First-principles data

With DFT-LDA, we obtain for Ag3Ga [#221] ((111)-plane biaxial strain: -1.6%) a V/N of 15.6 Å3/atom.
Calculations on FeAsTe [P21/c] with MS0 yield a V/N of 17.6 Å3/atom.
Calculations on ReB2-type RuB2 with OFR2 yield a V/N of 8.9 Å3/atom. In experiments on RuB2 (Pmmn), the volume is 8.97 Å³/atom (diffraction).
Calculations on SrCa2Zr3N6 [#12] with HSE03 yield a V/N of 13.6 Å3/atom.
Calculations on Nb6Pt3Cu2Ni [#12] with DFT (PBEsol) yield a V/N of 15.1 Å3/atom.
Calculations on D022 TaNi3 with DFT (r2SCAN) yield a V/N of 12.0 Å3/atom. When TaNi3 (I4/mmm) is measured, the volume is 12.26 Å³/atom (diffraction).
With r²SCAN+rVV10, we obtain for ordered SnSe0.25Te1.75 [#8] a V/N of 32.4 Å3/atom.
With DFT (PBEsol), we obtain for CsGeSbBr6 [P312] a V/N of 40.0 Å3/atom.
With DFT (r2SCAN), we obtain for BaSr3H6Br2 [Cm] a V/N of 19.1 Å3/atom.
Calculations on ordered MgSi0.5Ge0.5Bi2 [#82] with r²SCAN+rVV10 yield a V/N of 33.3 Å3/atom.
With rVV10, we obtain for Ti3Se2S4 [#12] (at 1 GPa) a V/N of 20.1 Å3/atom.
With DFT (r2SCAN), we obtain for LaScPt2Ge2 [P-3m1] a V/N of 19.9 Å3/atom.
With DFT (r2SCAN), we obtain for ordered K0.5Rb0.5HF2 [#97] a V/N of 14.4 Å3/atom.
With DFT (r2SCAN), we obtain for Ba4MnZn3Ge4 [#121] a V/N of 26.5 Å3/atom.
Calculations on HfRuIrAl [#216] (-1% [111] uniaxial strain) with HSEsol yield a V/N of 14.7 Å3/atom.
Calculations on MgMoCu2 [#123] with DFT (r2SCAN) yield a V/N of 14.1 Å3/atom.
With hybrid DFT (HSE06), we obtain for Ga5Al2SbAs6 [#160] (+2% [11-20] uniaxial strain) a V/N of 24.0 Å3/atom.
Calculations on B19 VPt [#51] (+3% [001] uniaxial strain) with DFT (PBEsol) yield a V/N of 14.0 Å3/atom. When unstrained VPt (P4/mmm) is measured, the volume is 14.08 Å³/atom (diffraction).
With DFT (PBEsol), we obtain for Ti3MoIr2 [#65] ((001)-plane biaxial strain: -0.5%) a V/N of 14.6 Å3/atom.
With DFT (r2SCAN), we obtain for Co3Ge [#221] (remark: doubtful) a V/N of 11.6 Å3/atom.
With rev-vdW-DF2, we obtain for SnSi2Ge2 [Cm] (at 0.5 GPa) a V/N of 24.5 Å3/atom.
Calculations on CaMn2As2 [P-3m1] (+2% biaxial strain in the (0001) plane) with TM (remark: not the ground state) yield a V/N of 19.2 Å3/atom.
Calculations on CaMnSi2O6 [#148] with hybrid DFT (HSE06) yield a V/N of 12.8 Å3/atom. As measured, CaMnSi2O6 (C2/c) has a volume of 11.65 Å³/atom (diffraction).
With AM05, we obtain for Sc2HfTaO [#123] a V/N of 16.7 Å3/atom.